According to GGA-PBEsol, orthorhombic LaYHf₂O₇ in Imma (+0.5% biaxial strain parallel to (100)) has an a-axis length of 7.420 Å, a b lattice parameter of 7.487 Å, a lattice constant c of 10.61 Å, a theoretical density of 7.854 g cm⁻³, an avg. NN distance rNN of 2.121 Å and a shortest O–neighbor distance in the first coordination shell of 2.057 Å.
According to r²SCAN, cubic lead monosulfide in F-43m has a V/N of 36.0 Å³ per atom. Measurements on PbS (Fm-3m) find a volume of 25.91 Å³/atom (150 K, diffraction).
At the PBE0@PBE level, tetragonal magnesium monoxide in P4₂/mnm (under uniaxial strain of -1% in the [001] direction) shows a calculated minimum direct band gap of 5.844 eV. Measurements on unstrained MgO (Fm-3m) find a band gap of 7.8 eV.
According to GFN1-xTB (tight binding), trigonal InGa₂P₃ in P3m1 has a GH of 34.84 GPa, a modulus of elasticity (Hill average) of 89.84 GPa, a single-crystal elastic constant C11 of 120.4 GPa, a single-crystal elastic constant C12 of 46.56 GPa, a single-crystal elastic constant C13 of 42.01 GPa and a single-crystal elastic constant C33 of 138.6 GPa.
According to HSE06@PBE, orthorhombic AuSi₂N₃ in Cmc2₁ has a calculated band gap of 2.84 eV.
According to r²SCAN, SbGa3Al2N6 in P3m1 has a density of states N(E) averaged over approximately EF ± 0.4 eV of 0.191 states/eV per atom.
At the r²SCAN level, Ba4V2O9 in P63/m shows a largest local magnetic moment (spin contribution) of 0.000 μB.
At the GGA-PBE level, tetragonal TbY₃Co₄Si₄ in P4mm shows an a-axis length of 3.993 Å and a lattice constant c of 13.20 Å.